Computed values

[phonons alone in r2SCAN, at 300 K] Ni1 Si2 Y1 Zn1 in I-4m2, No. 119: electronic mean free path ℓ at T = 300 K calculated with r²SCAN = 16.6 nm
[r²SCAN] Ag2 B1 Ga1 O4 in I-4, No. 82: r2SCAN Boltzmann-transport lattice thermal conductivity κl along the best-conducting direction at 300 K = 1.60 W m⁻¹ K⁻¹
[r2SCAN+rVV10] Eu1 O8 P2 Sr2 in R-3m, No. 166 (remark: the magnetic order is undecided): maximum local magnetic moment = 6.80 μ_B, magnetization = 0.50 T, energy of the lowest non-ferromagnetic order relative to the ferromagnetic state = 0.0 meV per magnetic atom
[Boltzmann equation in PET-MAD, on a structure that the potential relaxed and DFT didn't] O7 Sc2 Si2 in C2/m, No. 12, temperature: 300: relative coherence contribution to the lattice thermal conductivity at 300 K (BTE, machine-learned potential) = 4.11 %, relative contribution of four-phonon processes to the scattering of heat-carrying modes at 300 K, from the Boltzmann transport equation with a machine-learned potential = 10.2 %, thermal-conductivity-weighted median phonon mean free path at 300 K from the BTE with a machine-learning interatomic potential = 41.0 nm, phonon thermal conductivity along a at 300 K from the BTE with MLIP force constants = 10.54 W m⁻¹ K⁻¹, κL along b at 300 K (BTE, MLIP) = 9.11 W m⁻¹ K⁻¹, c-axis κ_lat at 300 K from Boltzmann transport with a machine-learned force field = 10.83 W m⁻¹ K⁻¹; vs measured: thermal conductivity = 9.3 W/(m K) (polycrystal, 295 K, steady-state thermoreflectance)
[r²SCAN] ThSc3Ru4 in R-3m: volumetric mass density = 9.10 g/cm^3, energy above the convex hull of competing phases = -23 meV per atom, cohesive energy (E_coh) = 6.02 eV/atom, N(EF) = 0.41 per eV per atom
[r²SCAN] Na1 Se2 Zr1 in I41/amd, No. 141: K0 = 66 GPa
[r²SCAN] Al2 F12 Sn3 in R3c, No. 161, (02-21) facet (remark: perhaps lowered by a distortion): surface energy γ = 0.12 J/m2
[r2SCAN+rVV10] H1 In1 O2 in Pmn21, No. 31: formation energy from the elements = -1.63 eV/atom
[r2SCANh] InAlTe3 in Cc: clamped-ion dielectric permittivity ε(∞) = 7.52, lowest optical phonon frequency at Γ = 36 1/cm, highest zone-centre vibrational frequency including the LO shift = 350 1/cm
[HSE] Rb2I4O11 in P1: calculated Eg^dir = 4.39 eV, calculated fundamental gap including spin–orbit effects = 4.33 eV, volumetric mass density = 4.32 g/cm^3, energy above the convex hull of competing phases = -2 meV per atom
[r²SCAN] Be3 Ge1 P2 S2 in P-4m2, No. 115: K0 = 94 GPa
[r2SCAN+U] Cs7 Cu7 O16 in P-1, No. 2: volume = 20.3 A^3/atom